## Y2CuZnAs2O2 in P-4m2, ε_biax = +2.4% in the (110) plane, all other strains zero
vdW-DF3-opt2 results
theoretical band gap Eg: 0.00 eV

## beryllium mercury telluride Be3HgTe4 in P-43m, biaxial ε∥ = -1.5%, (110) plane
DFT-HSE06 results
theoretical band gap Eg: 1.67 eV

## HfZrS2Se2 in C2/m, lattice parameters set to HfVS2Se2 values
DFT-r2SCAN results
theoretical band gap Eg: 0.00 eV

## Ti2S4Br3Cl in P1
HSE06+D3(BJ) results
theoretical band gap Eg: 1.80 eV

## K2MgGeSe4 in I-42m, biaxial ε∥ = +3.6%, (110) plane
RS-DDH results
theoretical band gap Eg: 3.35 eV

## InSiTe3 in P-31m, under uniaxial strain of -0.8% in the [1-100] direction
rVV10 results
remark: doubtful: the gap is so narrow that the bands may be crossed or inverted
theoretical band gap Eg: 0.13 eV

## Sn3HgPb2S6 in P-31m
r²SCAN+rVV10 results
theoretical band gap Eg: 0.00 eV

## NaGaSe2O8 in C2/m, on the lattice of AgGaSe2O8
DFT-r2SCAN results
theoretical band gap Eg: 3.48 eV

## NbAl intermetallic in Cmcm
HSEsol results
theoretical band gap Eg: 0.00 eV

## RhIn2 intermetallic in Cmc2_1, under uniaxial strain of -3% in the [001] direction
DFT-HSE06 results
theoretical band gap Eg: 0.00 eV

## WMo3Se4Te4 in P3m1
optB88-vdW results
remark: doubtful: the gap is so narrow that the bands may be crossed or inverted
theoretical band gap Eg: 0.14 eV

## Cs4Sn3PbSb4 in P3m1, -1.6% biaxial strain in the (10-10) plane
DFT-HSE06 results
theoretical band gap Eg: 0.49 eV

## copper cadmium indium selenide CuCd2InSe4 in Cm, biaxial ε∥ = +2%, (010) plane
DFT-r2SCAN results
theoretical band gap Eg: 0.00 eV
experiment: unstrained CuCd2InSe4 (alloy, F-43m): band gap 1.05 eV

## SnTaGe2 in P3m1
DFT-PBEsol results
theoretical band gap Eg: 0.00 eV

## YMgPd6 intermetallic in P4/mmm, lattice parameters set to CaMgPd6 values
SCAN results
theoretical band gap Eg: 0.00 eV

## InGa2N2As in P3m1, under 10 GPa
DFT-r2SCAN results
theoretical band gap Eg: 0.00 eV